DFT results

Cu2CdSiSe2Te2 (Fmm2, No. 42) was studied in PET-MAD-S 1.6+D3(BJ) (machine-learned potential), where its lowest optical phonon frequency at Γ (imaginary shown as negative) equals 40.15 cm^-1.

Ta5Pt3 (Cmmm, No. 65) was studied in DFT-r2SCAN, where its ΔEf equals -0.5 eV atom⁻¹.

magnesium boron nitride (P4/mmm, No. 123) ((001) in-plane biaxial strain of +2%, no out-of-plane cell relaxation) was studied in DFT-r2SCAN, where its avg. NN distance rNN equals 1.756 angstrom, its minimum first-shell distance around B equals 1.344 angstrom and its longest center-to-vertex distance in the B coordination polyhedron equals 1.344 angstrom.

CaAlGa3O7 (P1, No. 1) (+2% strain along [010], no Poisson relaxation) was studied in DFT-PBEsol, where its strain energy Es equals 2.419 meV per atom and its uniaxial stress (tension positive) equals 2.899 GPa.

Within revPBE0, half-Heusler TiPtGe is found to have a calculated Eg^dir of 3.262 eV.

dinickel germanide (P63/mmc, No. 194) ((0001) plane strained biaxially by +1%) was studied in DFT-HSE06, where its atomic volume equals 12 A^3/atom.

Sn5SiGe2 (Cm, No. 8) was studied in PET-MAD-S 1.6 (machine-learned potential), where its mixing enthalpy with respect to C2/m Si3Ge and C2/m Sn3Ge equals 31.09 meV per atom.

Within DFT (LDA), CsCl3 (R-3m) (remark: without LO-TO splitting) is found to have an ω_max(Γ) of 277 cm^-1.

Within PBE0, KSeO4 (P-1, No. 2) is found to have an atomic volume of 18 A^3/atom.

Within DFT-PBEsol, Mg5S3SeTe (Imm2, No. 44) (under 2 GPa pressure) is found to have a calculated band-gap energy of 1.7 eV.

Within DFT (LDA), CsAg2YCl6 (R-3, No. 148) is found to have a lowest optical phonon frequency at Γ (imaginary shown as negative) of 24.72 cm^-1.

Within r2SCAN+SOC, KLaSe2 (R-3m, No. 166) (using the KSmSe2 cell parameters) is found to have a calculated band-gap energy of 2.3 eV.

Experiment gives unstrained CdS (P63mc) a volume of 25.12 Å³/atom (diffraction). wurtzite CdS (P63mc) (+3% uniaxial strain along [0001]) was studied in Stillinger-Weber (force field), where its atomic volume equals 25 A^3/atom.

When unstrained Mg2SiO4 (forsterite, Pnma) is measured, the band gap is 8.4 eV (single crystal). Within DFT-HSE06, ringwoodite (magnesium orthosilicate) (+3% strain along [111], no Poisson relaxation) is found to have a calculated Eg^dir of 6.630 eV.

Experimentally, NiTi (P21/m) has a volume of 13.68 Å³/atom (diffraction). NiTi (P21/m) was studied in MS-PBEl, where its atomic volume equals 14 A^3/atom.

Nb3Co4Zn (R-3m, No. 166) (using the Cr3Co4Zn cell parameters) was studied in DFT-r2SCAN, where its DOS near EF (about ±0.2 eV) equals 0.937 states/eV per atom.